DFT results

PZT 40/60 in Cm was studied in DFT (r2SCAN), where its modulus of rigidity equals 43 GPa and its modulus of elasticity equals 111 GPa.

Within DFT (r2SCAN), Ti3O4 in I4/mmm is found to have a modulus of rigidity of 121 GPa and a modulus of elasticity of 310 GPa.

As measured, Nb4N5 (I4/m) has a volume of 11.28 Å³/atom (diffraction). Within DFT (PBEsol), Nb4N5 in I4/m (compare: elements) is found to have a volume calculated with the PBEsol functional of 11.03 Å^3/atom and a PBEsol formation enthalpy ΔH_f at 0 K of -1.220 eV/atom.

Fe2Ga3 in P-3m1 (double counting: fixed, kelvin: 600) was studied in r2SCAN+DMFT at 600 K with a fixed double counting, where its proportion of states on the magnetic ions at the poorer edge of the DMFT band gap, defined as 0 if the gap is absent or set by a broad band equals 0.00 %.

CdPrRbTe3 in Cmcm was studied in DD-r2SCANH (remark: 4f levels left out), where its difference between the lowest direct and fundamental band gaps (E_dir − E_g) in DD-r2SCANH equals 0.09 eV.

As measured, Cu2MgSnS4 (I-4) has a band gap of 1.55 eV (film, optical absorption). copper magnesium tin sulfide in I-4 was studied in hybrid DFT (HSE06), where its theoretical VBM–CBM gap equals 1.51 eV.

OsNiSb4 in P2_1/c was studied in DFT (r2SCAN), where its ρ_calc equals 9.37 g cm⁻³, its formation energy ΔE_cp relative to the most competing phases equals 56 meV/atom, its cohesive energy per atom equals 3.91 eV/atom and its density of states at the Fermi level equals 0.10 per eV per atom.

HgC3NH10I3 in P2_1/c was studied in r2SCAN+rVV10, where its K_0 equals 9 GPa.

Ga2ZnGeN4 in I-42m was studied in r2SCAN+rVV10, where its E_form equals -0.53 eV/atom.

CdAsP in P43212 was studied in DFT (r2SCAN), where its volume equals 25.5 Å^3/atom.

Within r2SCAN+rVV10, Ta2S in P4/nmm is found to have a total magnetic moment per atom of 0.00 μB/atom.

Within OFR2, Pt2Cr in I4/mmm is found to have a theoretical VBM–CBM gap of 0.00 eV.